Simulation summary

crystal	space group	case	method	cell volume per atom [Å³ per atom]	lab value
C$_6$H$_2$B$_2$Cl$_2$O$_4$	P$\bar{1}$	under 2 GPa	vdW-DF2	12	C6H2B2Cl2O4 (P-1) at ambient pressure: volume 13.04 Å³/atom (100 K, diffraction)
Ga$_6$As$_3$P$_2$Sb	Cm	under uniaxial strain of +1% in the [001] direction	GGA-PBEsol	23	-
CuRbGe$_2$	P4$_2$/mmc	-	BEEF-vdW	49	-
PtTe$_2$	P6$_3$mc	-	r²SCAN+rVV10	27	PtTe2 (P-3m1): volume 24.43 Å³/atom (diffraction)
Zn$_6$MgSe$_5$Te$_2$	R3m	(0001) in-plane biaxial strain of -0.8%	r2SCAN meta-GGA	25	-
Pd$_5$Co	P$\bar{6}$m2	(0001) in-plane biaxial strain of +0.8%	EAM (force field)	14	-
C$_{26}$H$_{16}$O$_2$	P2$_1$/c	under 0.5 GPa	HSE06+D3	9	C26H16O2 (P21/c) at ambient pressure: volume 10.26 Å³/atom (296 K, diffraction)
MoB	I4$_1$/amd	under uniaxial strain of -4.5% in the [001] direction	r2SCAN meta-GGA	10	unstrained MoB (I41/amd): volume 10.23 Å³/atom (diffraction)
Zn$_6$AgCuMg	Cm	-	GGA-PBEsol	14	-
InFeRuTa	F$\bar{4}$3m	-	HISS	15	-
LiC$_2$O$_2$	C2/m	-	OFR2	11	-
Zn$_4$NiPt$_5$	P4/mmm	-	WC	14	-